Calculated properties

Ag3BaSb2 (C2/m), (110) facet, film thickness 13.2 Å
functional: HSE06
calculated band gap: 0.00 eV

Hf2GaN (R3m), (11-20) surface, 6.3 Å film
functional: HSE06
calculated band gap: 0.00 eV

YKTe2 (R-3m), (10-10) facet, film thickness 12.8 Å
functional: r2SCAN
calculated band gap: 0.00 eV

SnCdK2S4 (C2)
functional: HSE06
calculated band gap: 3.02 eV
experiment: SnCdK2S4 (monoclinic): band gap = 2.2 eV

Co2NdP2 (I4/mmm), (100) facet, film thickness 7.6 Å
functional: PBEsol
calculated band gap: 0.00 eV

ZrW2O8 (zirconium tungstate) (P-3m1), free-standing 2D crystal, 1 ML
functional: HSE12s+SOC
calculated band gap: 5.12 eV
experiment: bulk ZrW2O8 (P213): band gap = 4.0 eV

KAsF6 (potassium hexafluoroarsenate) (C2/m), (010) facet, film thickness 3.8 Å
functional: PBEsol
calculated band gap: 5.90 eV

Au5Ni, film, in (100) orientation,, t_film ≈ 13 Å, surface ∥ parent {100}_tet, Cu replacing the outermost Au
functional: MGGAC
calculated band gap: 0.00 eV

Sn3PtS8 (P2/m), sheet, 2 layers
functional: HSE06+D3
calculated band gap: 2.59 eV

SnGe3RuP4 (P1)
functional: HSE06
calculated band gap: 1.73 eV

Si3Ge2C3 (C2)
functional: LC-ωPBE
calculated band gap: 5.49 eV

Ta2Mo2CN (P-3m1), (11-20) surface, 9.3 Å film
functional: HSE06
calculated band gap: 0.00 eV

CuCo2Zr2 (P4/mbm)
functional: r2SCAN
calculated band gap: 0.00 eV

Mo3W2 (I4/mmm), (110) facet, film thickness 6.7 Å
functional: r2SCAN
calculated band gap: 0.00 eV

ZnBeTe2 (Cm)
functional: HISS
calculated band gap: 3.00 eV

MgLa2P2, (100) film, about 12 Å thick (on the ordered crystal's own axes)
functional: r2SCAN
calculated band gap: 0.00 eV

CuCo2Zr3 (P4/mmm)
functional: optPBE-vdW
calculated band gap: 0.00 eV

PdSe, (11-20) film, about 11 Å thick, with S for the outermost Se
functional: HSE06
calculated band gap: 0.00 eV

L21 GaNi2Ta, (110) facet, film thickness 4.2 Å
functional: PBEsol+DMFT
calculated band gap: 0.00 eV

RhMnSb (F-43m)
functional: HSE06
calculated band gap: 0.00 eV

PdBa2O3 (Immm), (001) facet, film thickness 13.2 Å
functional: LDA
calculated band gap: 0.00 eV

SnTiZrPb3O9 (Cm)
functional: PBE0
calculated band gap: 4.76 eV

Al3PdIr2Zr3 (P-62m), (10-10) facet, film thickness 18.5 Å
functional: HISS
calculated band gap: 0.00 eV

In2CaBa2Sb4 (C2/m), (010) facet, film thickness 7.7 Å
functional: HSE06
calculated band gap: 0.00 eV

V5TaC4 (C2/m), (100) facet, film thickness 6.1 Å
functional: HSE06
calculated band gap: 0.00 eV

OsK2O2F4 (C2/m)
functional: DD-RSH-CAM
calculated band gap: 6.37 eV

MnTi6P2 (P-62m), (10-10) facet, film thickness 11.7 Å
functional: PBEsol+DMFT
calculated band gap: 0.00 eV

Cu5In (Cmmm), (100) surface, 5.7 Å film
functional: PBEsol
calculated band gap: 0.00 eV

Ti5Mo (P-1), (001) surface, 13.2 Å film
functional: HSE06
calculated band gap: 0.00 eV

Mg2KCsSbAs (Imm2)
functional: DD-RSH-CAM
calculated band gap: 1.93 eV

Cu4BaP2 (C2/m), (110) facet, film thickness 3.8 Å
functional: HSEsol+SOC
calculated band gap: 0.00 eV

CoUP2 (P4/nmm)
functional: r2SCAN
calculated band gap: 0.00 eV